Simulation summary

Formula  Space group  System  Functional  Remark  Result  measured
In5GaN6  Cm  -  GFN1-xTB (tight binding)  -  volume 16.5 A^3/atom  -
Ca3P4  Fdd2  -  PBE+D3(BJ)  -  hole effective mass (harmonic mean over directions) 1.309 m0  -
NbWSe3Te  P3m1  biaxial ε_∥ = +2.25%, (0001) plane  r2SCAN+rVV10  -  calculated bandgap 0.00 eV  -
ordered Hf0.4Zr0.6S2  I4/mmm  -  MACE-MPA-0 (machine-learned potential)  -  volume 20.4 A^3/atom  -
ordered GeS0.5Se0.5  -  2D form, +2% uniaxial strain along the shortest lattice vector  PBEsol  -  lattice parameter a 3.925 Å; b 3.978 Å; average nearest-neighbor distance ⟨d_NN⟩ 2.438 Å; distance between the outermost atomic planes 2.494 Å; shortest bond length from Se to its first coordination sphere 2.509 Å; maximum first-shell Se–neighbour separation r_max 2.666 Å  -
ordered GaTe0.5Se0.5  R3m  -  PET-OMat-S+D3(BJ) (machine-learned potential)  -  ΔE_f -0.41 eV per atom  -
K10N3I  P-6m2  +3.6% uniaxial strain along [0001]  CHGNet 0.3.0+D3(BJ) (machine-learned potential)  -  volume 35.9 A^3/atom  -
RePdAgIn  F-43m  at p = 4 GPa  PBE  -  total DOS at the Fermi energy 0.461 states/eV per atom; mean carrier speed at the Fermi energy 5.242 10⁵ m/s; spin polarisation in the vicinity of the Fermi level 18.66 %; largest local magnetic moment (spin contribution) 1.808 μB  -
CdAl2  P-3m1  -  PBEsol  -  elastic Debye temperature θ_D 223.2 K  -
ordered Mg0.375Zn0.625O  Pm  Pm site ordering, fraction of unlike pairs = 46%  PBEsol  -  volume 11.9 A^3/atom  -
Co2Si2O7  C2/c  -  PBE+U  -  lattice parameter a 7.113 Å; b 8.043 Å; length of lattice vector c 9.540 Å; conventional unit-cell parameter β 110.1 degrees  -
ordered In0.5Ga0.5N  P3m1  -  SevenNet-0 (machine-learned potential)  without LO-TO splitting  highest Γ-point phonon frequency 633 cm^-1  -
PdSn4  Ccce  biaxial ε_∥ = -0.75%, (100) plane  PBE  -  lattice parameter a 6.579 Å; b 11.58 Å; length of lattice vector c 6.481 Å; mass density 7.819 g/cm3; average nearest-neighbor distance ⟨d_NN⟩ 2.817 Å; shortest bond length from Pd to its first coordination sphere 2.817 Å  PdSn4 (Ccce): a = 6.441 Å (298 K, Bond X-ray diffractometry, on the paper's own axes)
Sc2Fe2N3Cl3  P-6m2  -  r2SCAN  not the ground state  N(E) within ~0.2 eV of E_F 0.227 states/eV per atom; spin polarisation in the vicinity of the Fermi level -58.44 %; largest local magnetic moment (spin contribution) 3.623 μB  -
MoWN2  Pmm2  -  LDA  -  volume 9.8 A^3/atom  -
ordered Ta5Ge1.5Si1.5  Fmm2  -  PET-OMat-S (machine-learned potential)  -  ΔE_f -0.44 eV per atom  -